Calculated properties

r²SCAN predicts that ilmenite-type LiNbO3 [R-3] (remark: without LO-TO splitting) has a highest zone-center phonon frequency of 790 cm⁻¹. In the lab, it shows a highest zone-centre phonon of 738 cm⁻¹ (powder, Raman scattering). HSE06 predicts that Cu3Au-type NbIr3 (uniaxial strain ∥ [111]: +2%) (remark: without LO-TO splitting) has a highest zone-center phonon frequency of 189 cm⁻¹.